Calculated properties

Crystal & Symmetry & System & Theory & Remark & Result & expt. \\
\hline
Nb2V3Al & P63/mmc & - & HSE & doubtful: it includes the strain energy of another functional's geometry & formation energy per atom -0.2 eV/atom & - \\
GeN$_2$OTi & Cc & Ga-on-Ge substitution, 1/6 substitution & r²SCAN & - & unit-cell parameter a 9.811 Å; b-axis length 6.003 Å; lattice parameter c 5.277 Å; average of the 4 shortest interatomic distances from the doping site 1.893 Å; per-atom volume change ΔV/V$_0$ 1.063 % & - \\
Cd$_7$HgS$_2$Se$_6$ & P3m1 & neutral Cd-site vacancy (site 2 of 3), 32-atom host supercell, chemical potentials taken from the elemental phases & r²SCAN & - & E$_{form}$ 3.9 eV & - \\
HfTiN & P3m1 & (11-20) surface, 15.5 Å film & HSEsol & - & workfunction 3.1 eV & - \\
scheelite-type CaMoO4 & I41/a & Ta substituting for Ca, 1 in 4 & DFT-LDA & doubtful: the moment doesn't fit the electron count, so bands are partly filled on this k-mesh & M$_{tot}$ per cell 2.405 μB; largest single-site spin moment (m$_{max}$) 0.740 μB & - \\
AsP & R$\bar{3}$m & two-dimensional structure, 2 ML & vdW-DF3-opt2 & - & calculated energy gap 1.2 eV & bulk AsP (alloy, Cmce): band gap 0.23 eV (FTIR absorption) \\
AgBaNaSe$_4$Sn (100) surface & I$\bar{4}$ & film 11.1 angstroms in thickness & PBEsol+D3(BJ)+SOC & - & calculated energy gap 1.3 eV & - \\
NbPd & - & (100) film, about 9 Å thick (on the ordered crystal's own axes) & r²SCAN & - & workfunction 4.4 eV & - \\
As$_3$BrO$_6$Pb$_2$ & P2$_1$/m & Si-on-As substitution (site 1 of 3), 1/12 substitution & GGA-PBEsol & - & M$_{tot}$ per cell 1 μB & - \\
AsC$_2$SbZr$_4$ & P$\bar{6}$m2 & - & GGA-PBEsol & - & mean density of states in a window of roughly ±0.4 eV centred on E$_F$ 0.451 states/eV per atom & - \\
CsFe2Se3 & Cmcm & - & r²SCAN & - & mean density of states in a window of roughly ±0.4 eV centred on E$_F$ 0.519 states/eV per atom; spin polarization near the Fermi level 48.48 %; largest single-site spin moment (m$_{max}$) 2.321 μB & ordered moment 1.71 μB (for Fe, at 4 K, by neutron diffraction, on a single crystal) \\
Pd3NiSe6 & R3 & neutral Pd vacancy (site 1 of 3), 30-atom cell, from the pure elements & r²SCAN & - & E$_{form}$ 1.4 eV & - \\
GaPt$_3$ (101) surface & I4/mcm & film 11.2 angstroms in thickness & GGA-PBEsol & - & E$_{surf}$ 1.8 J m⁻² & - \\
Ag$_6$AuCu$_3$ & C2 & - & MACE-MPA-0 (machine-learned potential) & doubtful: the cell and its end members may not have kept one structure & formation energy referenced to the Immm phases of Au$_2$Ag$_3$ and Cu$_2$Ag$_3$ 5.464 meV per atom & - \\
Zr6AlTe2 & P31m & neutral Te interstitial, 27-atom cell & GGA-PBEsol & - & mean density of states in a window of roughly ±0.4 eV centred on E$_F$ 0.719 states/eV per atom & - \\
Bi$_2$In$_3$La (001) surface & C2/c & film 18.4 angstroms in thickness & r²SCAN+SOC & - & workfunction 3.9 eV & - \\
CuMgMn$_3$O$_8$ & C2/m & Bi-on-Mn substitution (site 1 of 2), 1/6 substitution & PBEsol+DMFT & - & largest long-lived d-shell local moment in the paramagnetic state 2.923 μB; largest instantaneous d-electron local moment 3.109 μB & - \\
LaOSe$_2$V & C2/m & Mn-on-vanadium substitution (12-fold site), 1/6 substitution & r²SCAN & - & unit-cell parameter a 11.70 Å; b-axis length 3.905 Å; lattice parameter c 8.495 Å; average of the 2 shortest interatomic distances from the doping site 1.946 Å; per-atom volume change ΔV/V$_0$ 0.056 % & - \\
LaLiPtSn & F$\bar{4}$3m & Ni-on-Pt substitution, 1/8 substitution & AM05 & doubtful: it includes the strain energy of another functional's geometry & energy of substitution 1.2 eV & - \\
Co$_2$MnRu$_3$ & Amm2 & - & SevenNet-l3i5 (machine-learned potential) & - & B$_0$ 161 GPa & - \\
Cr$_2$Cu$_2$S$_6$Sb & C2/m & - & GGA-PBEsol & - & reciprocal of the direction-averaged inverse hole effective mass 0.683 m_0; isotropic shear modulus μ (Hill approximation) 15.97 GPa; E$_{VRH}$ 44.00 GPa; maximum phonon frequency at Γ (simulation cell) 439.9 cm^-1; largest single-site spin moment (m$_{max}$) 2.508 μB; ν$_{VRH}$ 0.378 & - \\
Cl$_3$CuFr & C2/c & neutral Cu-site vacancy, 30-atom host supercell, chemical potentials taken from the elemental phases & TM & doubtful: it includes the strain energy of another functional's geometry & E$_{form}$ 1.0 eV & - \\
Mg5TiIr6 & Immm & (001) surface, 6.5 Å film & HSE & doubtful: it includes the strain energy of another functional's geometry & E$_{surf}$ 1.9 J m⁻² & - \\
chalcopyrite CuS$_2$Tl & - & - & HSE & - & calculated highest occupied to lowest unoccupied eigenvalue gap 0.043 eV & - \\